r2SCANh run on Cd2CsH3O10S2 (C2/m), at the lattice parameters of CsH3Cu2S2O10 finished: calculated lowest direct bandgap = 5.069 eV
DD-r2SCANH run on MgRh2S4 (Fd-3m) finished: calculated lowest direct bandgap = 1.828 eV
rev-vdW-DF2 run on B2F3I3 (P-6), under 1 GPa pressure finished: calculated lowest direct bandgap = 2.338 eV
DFT-HSE06 run on Pb3SnSe4 (C2/m), at 2 GPa finished: calculated lowest direct bandgap = 0.328 eV
DFT (LDA) run on Au2AsPS8 (P-4) finished: calculated lowest direct bandgap = 0.752 eV
evGW@r2SCAN run on BrPdS (C2/m) finished: calculated lowest direct bandgap = 2.376 eV
DFT-HSE06 run on SrHOF (P63mc) finished: calculated lowest direct bandgap = 6.616 eV
DFT-HSE06 run on BaO3Zn2 (Immm) finished: calculated lowest direct bandgap = 3.720 eV
DFT-HSE06 run on ordered Cd0.2Hg0.6Zn0.2Te (R3m) finished: calculated lowest direct bandgap = 0.387 eV
evGW0@r2SCAN run on BiCs2I6In (Fm-3m) finished: calculated lowest direct bandgap = 0.975 eV
DD-PBE0 run on Br4C (Fdd2) finished: calculated lowest direct bandgap = 5.221 eV
evGW0@PBEsol run on ZrMoWO8 (Cm), +1.5% uniaxial strain along [010] finished: calculated lowest direct bandgap = 5.000 eV
DFT-PBEsol run on GaO6Y3 (Cmc2_1) finished: calculated lowest direct bandgap = 3.862 eV [expt.: band gap 5.49 eV (powder, UV-visible absorption)]
DFT-r2SCAN run on La2Y3ScS9 (P3m1) finished: calculated lowest direct bandgap = 1.776 eV
TASK run on AlGeLiO6Si (P2), (010)-plane biaxial strain: +1%, cell clamped out of plane finished: calculated lowest direct bandgap = 7.010 eV
B3PW91 run on alpha-O7Si2Y2 (P-1), +1% [001] uniaxial strain finished: calculated lowest direct bandgap = 6.986 eV